AmI2 (P21/c): theory against experiment

Density: calculated: r2SCAN+rVV10 7.06 g/cm³; DFT-PBEsol 7.425 g/cm³ | expt.: 6.6 g/cm³ (EuI2 type)
Volume: calculated: DFT-PBEsol 37.04 Å³/atom; DFT-r2SCAN 41.08 Å³/atom; r2SCAN+rVV10 38.97 Å³/atom | expt.: 41.68 Å³/atom (diffraction)